{"formula": "Sr-Mg-Zn-Bi compound Sr₂MgZnBi₄", "sg": "I-4m2, #119", "xc": "SevenNet-0 (machine-learned potential)", "average volume per atom [Å^3/atom]": 31.7}
{"formula": "Mo-Pd compound MoPd₇", "sg": "I4/mmm, #139", "xc": "SevenNet-l3i5 (machine-learned potential)", "average volume per atom [Å^3/atom]": 15.4}
{"formula": "cadmium mercury sulfide CdHg₃S₄", "sg": "P-43m, #215", "xc": "Stillinger-Weber (force field)", "average volume per atom [Å^3/atom]": 25.1}
{"formula": "hafnium niobium tin silicide Hf₃Nb₃SnSi", "sg": "R-3, #148", "xc": "MACE-MPA-0 (machine-learned potential)", "average volume per atom [Å^3/atom]": 18.8}
{"formula": "potassium iodide KI", "sg": "Fm-3m, #225", "experiment": "volume 44.09 Å³/atom (diffraction)", "xc": "GGA-PBEsol", "average volume per atom [Å^3/atom]": 42.6}
{"formula": "Nb-Co-Pt-Al compound NbCoPtAl", "sg": "F222, #22", "xc": "r²SCAN", "average volume per atom [Å^3/atom]": 14.6}
{"formula": "Ba-Au-Ni-Sn compound BaAuNiSn₂", "sg": "P4/nmm, #129", "xc": "r²SCAN", "average volume per atom [Å^3/atom]": 23.9}
{"formula": "Sn₄GeTe₅", "sg": "I4, #79", "xc": "r²SCAN", "average volume per atom [Å^3/atom]": 31.7}
{"formula": "Ti6Ru5Ir", "sg": "Immm", "xc": "GGA-PBEsol", "average volume per atom [Å^3/atom]": 14.2}
{"formula": "H₂PbAlO₂F₃", "sg": "P-1, #2", "experiment": "volume 11.03 Å³/atom (diffraction)", "xc": "HSE", "average volume per atom [Å^3/atom]": 11.3}
{"formula": "lanthanum platinum germanide LaPtGe₂", "sg": "Cmcm, #63", "xc": "PET-MAD-S 1.6 (machine-learned potential)", "average volume per atom [Å^3/atom]": 21.2}
{"formula": "Al₂SeSCl₂", "sg": "Pm, #6", "xc": "r²SCAN+D3(BJ)", "average volume per atom [Å^3/atom]": 24.4}
{"formula": "hafnium nickel zinc nitride Hf₂NiZnN", "sg": "P4/nmm, #129", "xc": "r²SCAN", "average volume per atom [Å^3/atom]": 13.8}
{"formula": "Au-Bi compound AuBi", "sg": "Fddd, #70", "xc": "r²SCAN", "average volume per atom [Å^3/atom]": 24.8}
{"formula": "indium gallium phosphide InGaP₂", "sg": "Cm, #8", "xc": "r²SCAN", "average volume per atom [Å^3/atom]": 22.9}
{"formula": "Cu₂InAlS₃Se", "sg": "P1, #1", "xc": "GGA-PBEsol", "average volume per atom [Å^3/atom]": 20.2}